First-principles data

HSE03 run on CuAlSTe(010) (Cc), 4.0 Å thick finished: computed band gap = 3.0 eV
OFR2 run on TaIrO4(100) (C2/m), 11.9 Å thick finished: computed band gap = 0.8 eV
r²SCAN run on AuSbTe(110) (C2/c), 8.4 Å thick finished: computed band gap = 0.7 eV
r²SCAN run on Ca2Zn3Ge (Pmc2_1) finished: computed band gap = 0.0 eV
LDA run on HfZrAg (I4mm), (100) surface, 8.0 Å film finished: computed band gap = 0.0 eV
rVV10 run on AuCl2 (Cmce) finished: computed band gap = 0.0 eV
HSE06+D3(BJ) run on Hf3TaS2Te5Se (Pm) finished: computed band gap = 0.0 eV
WC run on InAlP2(110) (I-42d), 4.0 Å thick finished: computed band gap = 2.1 eV [measured: Al0.5In0.5P (alloy, F-43m): smallest direct gap = 2.69 eV (film, 5 K)]